First-principles data

1. PdCs2C2 in P-3m1, No. 164, at p = 0.5 GPa: PET-OMat-S (machine-learned potential) (remark: without LO-TO splitting) highest Γ-point phonon frequency 1833 cm-1 [lab value: PdCs2C2 (P-3m1) at ambient pressure: highest zone-centre phonon 1841 cm⁻¹ (powder, Raman)]
2. Ti2CaBaO6 in P4mm, No. 99, in the unit cell of BaSrTi2O6: PBE (remark: without LO-TO splitting) highest Γ-point phonon frequency 713 cm-1
3. Ni4As3Bi in Pmm2: MACE-MPA-0 (machine-learned potential) (remark: without LO-TO splitting) highest Γ-point phonon frequency 258 cm-1
4. InScN2 in P4/mmm, No. 123, [110] axis strained uniaxially by -1%: SevenNet-l3i5+D3(BJ) (machine-learned potential) (remark: without LO-TO splitting) highest Γ-point phonon frequency 484 cm-1